| compound | space group | system | lab value | theory | remark | result |
|---|---|---|---|---|---|---|
| MgCN2 | R-3m | -0.5% biaxial strain in the (11-20) plane | - | DFT-PBEsol | - | volume 10.8 Å³ per atom |
| KAg2PTe4 | I-42m | - | - | DFT (LDA) | doubtful: it includes the strain energy of another functional's geometry | energy of formation -0.10 eV per atom |
| V2SbS | R3m | - | - | OFR2 | - | density of states within about 0.2 eV of the Fermi level 1.161 states/eV per atom; mean Fermi velocity 2.369 10⁵ m/s |
| RuAl2 | Fm-3m | - | - | DFT-r2SCAN | - | volume 16.4 Å³ per atom |
| tetragonal TiTa2W5 | I4/mmm, No. 139 | - | - | EAM (force field) | - | lowest optical phonon at the zone centre (negative if imaginary) 95.25 cm⁻¹ |
| rhombohedral CuAl4InO8 | R3m, No. 160 | - | - | HSEsol | - | calculated smallest direct gap 2.229 eV; shear modulus (Hill average) 93.53 GPa; Young's modulus (Hill average) 242.6 GPa; elastic constant C11 317.9 GPa; elastic constant C12 126.6 GPa; elastic constant C13 124.8 GPa |
| CdGeSe2 | P4/mmm | - | - | DFT-HSE06 | - | density of states within about 0.2 eV of the Fermi level 0.065 states/eV per atom; shear modulus (Hill average) 37.13 GPa; Young's modulus (Hill average) 93.89 GPa; elastic constant C11 114.0 GPa; elastic constant C12 55.15 GPa; elastic constant C13 28.77 GPa |
| tetragonal MgMoAu2 | P4/mmm, No. 123 | - | - | DFT-r2SCAN | - | density 12.85 g/cm³; mean distance to the nearest neighbour 2.857 Å; lattice constant a 2.857 Å; lattice constant c 8.140 Å; mean distance from the Au site to its 12 nearest neighbours 2.864 Å |
| tetragonal Fe2CoPt2Ni | P4mm, No. 99 | - | - | DFT-r2SCAN | - | net moment 1.61 μB per atom |
| cubic V6AlGa | Pm-3, No. 200 | - | - | WC | doubtful: it includes the strain energy of another functional's geometry | energy of formation -0.16 eV per atom |
| orthorhombic Cd4S3Se | Amm2, No. 38 | - | - | DFT-HSE06 | - | calculated smallest direct gap 1.815 eV |
| rhombohedral WV2C2 | R-3m, No. 166 | - | - | DFT-HSE06 | - | elastic constant C33 481.3 GPa; elastic constant C44 108.8 GPa; Poisson's ratio (Hill average) 0.281; longitudinal speed of sound in a polycrystal 6.986 km/s; transverse speed of sound in a polycrystal 3.853 km/s; elastic Debye temperature 583.2 K |
| cristobalite-type PNO | I212121, No. 24 | [100] axis strained uniaxially by -0.8% | - | r2SCAN+D4 | without LO-TO splitting | top optical phonon 1276 cm⁻¹ |
| monoclinic Li2Ba2ZrSeS4 | C2/m, No. 12 | - | - | DFT-PBEsol | - | volume 23.5 Å³ per atom |
| BaPdBiO6 | P312 | - | - | DFT-HSE06 | - | volume 16.1 Å³ per atom |
| RhCdAuZn3 | I4/mmm | - | - | SOGGA | - | energy of formation -0.21 eV per atom |
| alpha-tin | - | - | Debye temperature 210 K (gray, calorimetric, low-temperature limit); Sn (I41/amd): Poisson's ratio 0.33 (293 K, annealed), longitudinal speed of sound 3.32 km/s (293 K, isotropic solid), transverse speed of sound 1670 m/s, or 1.67 km/s (298 K, rolled) | DFT-PBEsol | - | highest zone-centre vibration of the computed cell 182.9 cm⁻¹; Poisson's ratio (Hill average) 0.277; longitudinal speed of sound in a polycrystal 3.550 km/s; transverse speed of sound in a polycrystal 1.972 km/s; elastic Debye temperature 200.1 K |
| tetragonal Mg2CuAlSe4 | I-42m, No. 121 | (100) plane strained biaxially by +3% | - | r2SCAN+D4+SOC | - | volume 24.0 Å³ per atom |
| trigonal TiNbGeC | P-3m1, No. 164 | - | - | DFT-r2SCAN | - | resistivity from phonons at 300 K (in the basal plane) 17.17 μΩ cm; resistivity from phonons at 300 K (along c) 40.46 μΩ cm; electron-phonon coupling constant λ 0.390; electrons' mean free path at 300 K 6.798 nm |
| monoclinic PbZn2HgSe2Te2 | Cm, No. 8 | - | - | DFT-HSE06 | - | calculated band gap 1.68 eV |
| triclinic HfNb3PtIn | P1, No. 1 | - | - | PET-MAD-S 1.6 (machine-learned potential) | - | energy of formation -0.30 eV per atom |
| cubic niobium monoxide (NbO) | Pm-3m, No. 221 | [111] axis strained uniaxially by -0.5% | - | PBEsol+DMFT | - | largest lasting moment of a d shell in the paramagnet 0.122 μB; largest instantaneous moment of a d shell 1.582 μB; mass enhancement of the quasiparticles 1.131 |
| BaCuGa | P4/nmm | on the lattice of BaPdGa | - | DFT-HSE06 | - | density of states within about 0.2 eV of the Fermi level 0.779 states/eV per atom |
| hexagonal SrPd2In | P63/mmc, No. 194 | [11-20] axis strained uniaxially by -1% | - | DFT-r2SCAN | - | lowest optical phonon at the zone centre (negative if imaginary) 36.80 cm⁻¹ |
| cubic Sr4S3Se | Pm-3m, No. 221 | - | - | DFT-PBEsol | - | static permittivity 11.8 |
| orthorhombic SrYZn4 | Immm, No. 71 | - | - | HISS | without LO-TO splitting | top optical phonon 178 cm⁻¹ |
| ZnCoP2O7 | P1 | - | - | DFT-r2SCAN | - | largest spin moment on one atom 2.633 μB |
| orthorhombic NbIrAgPt | Pmmm, No. 47 | - | - | DFT-PBEsol | - | density of states within about 0.2 eV of the Fermi level 1.053 states/eV per atom; mean Fermi velocity 2.920 10⁵ m/s; shear modulus (Hill average) 69.29 GPa; Young's modulus (Hill average) 190.2 GPa; Drude plasma energy (mean over directions) 4.715 eV; resistivity times mean free path, ρλ (mean over directions) 8.394 10⁻¹⁶ Ω m² |
| orthorhombic Ca6PtAg | Amm2, No. 38 | +2.25% [010] uniaxial strain, lateral dimensions fixed | - | DFT-PBEsol | without LO-TO splitting | top optical phonon 195 cm⁻¹ |
| hexagonal zinc telluride | P63mc, No. 186 | (11-20) plane strained biaxially by +1% | ZnTe (P63mc): band gap 2.3 eV (nanostructure, micro-photoluminescence of single nanowires at room temperature) | DD-RSH-CAM | - | calculated band gap 2.36 eV |
| tetragonal Na2CuTaS4 | I-42m, No. 121 | - | - | mBJ | - | hole mass (harmonic mean over directions) 2.643 m_e |
| rhombohedral Rb4ZnP2 | R-3m, No. 166 | - | - | HISS | - | calculated smallest direct gap 1.769 eV; hole mass (harmonic mean over directions) 1.939 m_e |